| compound | space group | case | theory | remark | result | measured |
|---|---|---|---|---|---|---|
| Sc-first Zr3Si5/Si interface with 1/3 Ga in plane 1 and a doping concentration of 3 × 10²⁰ cm⁻³ | - | - | PBEsol interface lineup with HSE06 bulk band edges including spin-orbit coupling | - | energy barrier for electrons 0.529 eV | - |
| trigonal Pd2TlIn2 | P-3m1 | - | DFT (PBE) | - | V/N 21.6 Å³/atom | - |
| tetragonal LaThGeAs | P4/mmm | - | r2SCAN meta-GGA | - | E_f -1.35 eV/atom | - |
| Si: silicon with 1 F, 1 Sb and 1 Si added, structure c4d9bf | - | - | Our DFT code (PBEsol) | - | total energy change from the initial state 1.28 eV | - |
| trigonal Ba2CuS | P-3m1 | (01-12) surface | DFT (PBE) | - | surface energy 0.39 J m⁻² | - |
| Au3Pd/Re/Os(0001) surface (T = 0 °C) | - | - | RPBE energies in a Boltzmann average over cells with 0 to 3 CO | - | θ_CO 0.026 ML | - |
| Pb9Te10 | R-3m | (0001) surface | r2SCAN meta-GGA | - | surface energy 0.12 J m⁻² | - |
| trigonal LuAgTe2 | P3m1 | - | HSE06 hybrid DFT | - | theoretical bandgap 1.78 eV | - |
| orthorhombic Sr2ZrO4 | Cmce | - | r²SCAN+rVV10 | - | E_f -3.46 eV/atom | - |
| tetragonal KPtGe2As | I4mm | (0 0 1) surface, another cut | r²SCAN+rVV10 | - | surface energy 0.76 J m⁻² | - |
| α-lithium nitridoborate | - | (1 0 1) surface | r²SCAN+rVV10 | - | surface energy 1.00 J m⁻² | - |
| trigonal Ac2ThN2 | P-3m1 | no spin | r2SCAN meta-GGA | - | crystallographic density Dx 9.63 g cm⁻³; cohesive energy (E_coh) 5.67 eV/atom; total DOS at the Fermi energy 0.836 per eV per atom | - |
| SnNbS2 | P63/mmc | - | r2SCAN meta-GGA | - | crystallographic density Dx 5.41 g cm⁻³; cohesive energy (E_coh) 4.89 eV/atom; total DOS at the Fermi energy 0.281 per eV per atom | density = 5.51 g/cm³ (X-ray density, X-ray powder diffraction) |
| tetragonal La2ThGe2 | P4/mbm | - | r2SCAN meta-GGA | - | V/N 28.7 Å³/atom | - |
| beta-zirconium nitride bromide | - | (0001) surface | r²SCAN+D4 | - | surface energy 0.09 J m⁻² | - |
| triclinic BiICl2 | P-1 | - | r2SCAN meta-GGA | - | conduction-band effective mass 0.97 m0 | - |
| tetragonal USbAs | P4/nmm | - | r2SCAN meta-GGA | - | magnetization M 0.00 μB per atom | - |
| rhombohedral lithium metaphosphate (LiPO3) | R3c | - | G0W0 from r²SCAN | - | lowest direct r2SCAN+G0W0 bandgap 6.55 eV; difference between the direct and fundamental band gaps (G0W0 from r2SCAN) 0.04 eV | - |
| tetragonal Ti5CuSb2 | I4/mcm | - | r2SCAN meta-GGA | - | crystallographic density Dx 6.55 g cm⁻³; energy relative to competing phases 19 meV per atom; cohesive energy (E_coh) 4.49 eV/atom; total DOS at the Fermi energy 0.91 per eV per atom | - |
| silver-doped ZnTe with a dopant concentration of 10^20.7 cm⁻³, annealed at 500 °C after growth at 850 °C, an anion share of 1 and a hydrogen partial pressure of 10^−1 bar | - | - | VASP (PBEsol) | - | decimal logarithm of the hole number density per cubic centimetre 20.50; acceptor level measured from the valence-band edge 0.0579 eV; base-10 logarithm of the compensating charge per cubic centimeter 18.61; supersaturation in energy terms 0.0699 eV | - |
| hexagonal TmCuPb | P63mc | (10-12) surface | RPBE | - | C adsorption energy (RPBE) 2.24 eV | - |
| Pd(100) surface kept at 250 K and dosed with copper at 0.002 ML/s | - | - | PBE hop and exchange barriers with kinetic Monte Carlo | - | fraction of atoms that exchange places with seed atoms 0.0 % | - |
| hexagonal Ti6Sn5 | - | - | DFT (PBEsol) | - | V/N 18.8 Å³/atom | volume = 19.04 Å³/atom (diffraction) |
| cubic FrPaO3 | Pm-3m | (1 0 0) surface, another cut | r²SCAN+rVV10 | may be polar | surface energy 1.27 J m⁻² | - |
| C: diamond with 1 S, 2 Si and 1 H added, and 3 C removed, in charge state −1, structure 3b77d4 | - | - | Our DFT code (PBEsol) | - | total energy change from the initial state -7.01 eV | - |
| B2 ScMg | Pm-3m | - | r2SCAN meta-GGA | the magnetic order is undecided | magnetization M 0.00 μB per atom | - |
| LiAgO2 | P21/c | - | r²SCAN+rVV10 | - | E_f -0.90 eV/atom | - |
| alpha-LiErO2 | - | - | DFT (PBEsol) | - | Hubbard-I f-to-conduction-band excitation energy 6.2 eV | - |
| monoclinic KNdCuO3 | C2/m | - | r2SCAN meta-GGA | - | crystallographic density Dx 5.45 g cm⁻³; energy relative to competing phases -22 meV per atom | - |
| rhombohedral Ba2YBiO6 | R-3 | - | r2SCAN meta-GGA | - | r2SCAN electronic dielectric constant 4.36 | - |
| tetragonal YAgTe2 | P-421m | - | HSE06 hybrid DFT | - | theoretical bandgap 1.44 eV | - |
| UOF4 | R3m | (11-20) surface | r²SCAN+rVV10 | - | semi-local DFT ionization potential (IP) 9.97 eV; electron affinity (semilocal DFT) 7.12 eV | - |